Compound; Space group; experiment; Functional; Compression modulus [GPa]
Sr2MnPtO6; P4/mmm; -; PET-OMat-S (machine-learned potential); 126
Ba2SnZrO6; P4/mmm; -; SevenNet-0 (machine-learned potential); 145
KSnPBr2; P-6m2; -; r²SCAN; 31
AgCu5Al2; R-3m; -; PET-OMAD-S (machine-learned potential); 131
RuCuAl4; P4/mmm; -; MACE-MPA-0 (machine-learned potential); 118
ordered Al0.5Ga0.5P; P3m1; -; GFN1-xTB (tight binding); 68
GaInAsBi; R3m; -; PET-OMAD-S (machine-learned potential); 46
CuPt-ordered InGaSb2; R3m; -; PET-OMat-S (machine-learned potential); 39
MnHfO3; R-3; -; SevenNet-l3i5 (machine-learned potential); 144
ordered Mg0.5Hg0.5S; R3m; -; PET-OMAD-S (machine-learned potential); 57
AuSn2; Fm-3m; -; MACE-MPA-0 (machine-learned potential); 68
HfGeO4; Cmmm; HfGeO4 (I41/a): bulk modulus 242 GPa (high-pressure angle-dispersive powder X-ray diffraction); PBE; 198
Ga3AlAs3Sb; Pm; -; GFN1-xTB (tight binding); 58
L12 Ni3Mn; Pm-3m; -; PBEsol; 207
AgHf2Sb3; P-4m2; -; PBEsol; 104
InBi; R-3m; -; PBEsol; 50